Q: What does r²SCAN give for Sc₃Ni₂Zn₃(0001) surface in P6̄2m (spin-unpolarized)?
A: The surface energy γ is 1.50 J m-2.

Task: estimate the r²SCAN result for the (211) surface of PdAl2 in Fm-3m.
Answer: electron work function 4.19 eV

Q: What does r²SCAN give for CuAl2-type Zr₂Ni (spin-unpolarized)?
A: The calculated energy band gap is 0.00 eV.
Experiment gives Zr2Ni (I4/mcm) a band gap of 0 eV (a metal, no gap).

Task: estimate the HSE result for Cs₂KMg₂F₇ in I4/mmm.
Answer: calculated smallest direct gap 8.84 eV

Q: What does r²SCAN give for Mg₂Al₄Si₅O₁₈ in Cccm?
A: The G is 54 GPa and the modulus of elasticity in tension is 144 GPa.
When it is measured, the shear modulus is 54 GPa (cordierite) and the Young's modulus is 132 GPa (cordierite).

Task: estimate the r²SCAN result for Li₄Sn₃O₈ in R3̄m.
Answer: mean atomic volume 10.8 Å3/atom

Q: What does r2SCAN+rVV10 give for BiIn2Se4I in Pnma?
A: The heat of formation is -0.61 eV/atom.

Q: What does r²SCAN give for FePd₄Pt₅ in Cmmm?
A: The heat of formation is -0.15 eV/atom.

Q: What does r²SCAN give for Ti4Ni4Si7 in I4/mmm?
A: The net magnetic moment μ is 0.00 μ_B/atom.

Task: estimate the G0W0 from r2SCAN (with r2SCAN's spin-orbit coupling added) result for ZnTiNb2O8 in P2.
Answer: calculated minimum direct band gap (G0W0+SOC) 4.32 eV and calculated minimum direct gap minus fundamental gap from G0W0 with spin-orbit coupling 0.04 eV

Task: estimate the HSE result for Na₂LiGaAs₂ in Cmce.
Answer: calculated energy band gap 1.47 eV

Q: What does GW (G0W0 from r2SCAN) give for RbScTe₂ in R3̄m?
A: The calculated energy band gap is 2.15 eV.

Task: estimate the HSE result for Cu2ZnSiS4 in Pmn21.
Answer: calculated smallest direct gap 2.64 eV, D_calc 3.95 g/cm³ and E_compound − E_competing phases -24 meV atom⁻¹
When it is measured, the smallest direct gap is 3.48 eV (wurtz-stannite, single crystal, E parallel to c, extrapolated to 0 K, piezoreflectance) and the density is 3.964 g/cm³ (orthorhombic, calculated from X-ray cell).

Task: estimate the r²SCAN result for Ba3Ga2Al3 in P63/mmc.
Answer: bulk modulus B_0 39 GPa

Task: estimate the r²SCAN result for Zr₆CoAl₂ in P6̄2m (remark: the magnetic order is undecided).
Answer: net magnetic moment μ 0.14 μ_B/atom

Q: What does r2SCAN, quasi-harmonic to first order give for MgZrN₂ in I4₁/amd?
A: The direction-averaged linear expansion coefficient α_L(300 K) computed with the r2SCAN functional is 9.5 ×10⁻⁶ K⁻¹, the r²SCAN mean coefficient of linear thermal expansion (CLTE) between 300 and 1000 K is 10.9 ×10⁻⁶ K⁻¹, the r2SCAN-calculated mean Grüneisen constant at 300 K is 1.93, the (∂P/∂T)_V at 300 K (r2SCAN) is 5.35 MPa/K, the linear thermal expansion coefficient along the a axis at 300 K (r2SCAN) is 7.6 ×10⁻⁶ K⁻¹ and the axial thermal expansivity along b at T = 300 K from r²SCAN is 7.6 ×10⁻⁶ K⁻¹.

Q: What does r²SCAN give for Mn₄Fe₂Ga₃ in P3̄m1?
A: The bulk modulus B_0 is 98 GPa.

Q: What does HSE give for BaW₂O₆ in C2/m?
A: The calculated energy band gap is 2.49 eV.

Q: What does diffusion Monte Carlo on cohesion (with LDA's fixed nodes) give for Ba₂SiSe₃S in P2₁?
A: The DMC atomization energy per atom is 4.57 eV/atom.

Task: estimate the HSE result for Sr2Pb2CuFeO6 in Pnc2.
Answer: calculated smallest direct gap 2.77 eV, D_calc 7.15 g/cm³ and E_compound − E_competing phases 7 meV atom⁻¹

Q: What does r2SCAN+U give for CuMnTeO₆ in Pc?
A: The maximum on-site magnetic moment is 2.67 Bohr magnetons, the μ_0M_s is 0.25 T and the lowest energy among non-FM spin configurations, referenced to FM is -3 meV per magnetic atom.

Task: estimate the r²SCAN result for Tl₂CoF₄ in I4/mmm.
Answer: mean atomic volume 16.8 Å3/atom

Task: estimate the r²SCAN result for AcPd₂B in P6₂22.
Answer: mean atomic volume 18.9 Å3/atom

Q: What does PBEsol+DMFT at 600 K with a fixed double counting give for MnCoCuGe₂ in Pmma (double counting: fixed, bands: pbesol, kelvin: 600)?
A: The magnetic-ion character at the poorer band edge in DMFT, set to 0 if gapless or if a wide band determines the gap is 0.00 %.